crystal, symmetry, system, functional, total magnetic moment per atom [Bohr magnetons per atom], measured
orthorhombic Ti5VO10 (titanium vanadium oxide), #38, (001) plane strained biaxially by +3%, r²SCAN, 0.26, -
trigonal TiYO3 (titanium yttrium oxide), #156, at a pressure of 10 GPa, GGA-PBEsol, 0.20, "TiYO3 (orthorhombic GdFeO3-type perovskite, Pnma) at ambient pressure: saturation moment per atom 0.16 μB (single crystal, magnetometry)"
trigonal Fe3Mn6GeSi2, #164, -, AM05, 0.54, -
rhombohedral PbGeMo2Te6, #146, (0001) plane strained biaxially by +3%, LDA (VWN), 0.38, -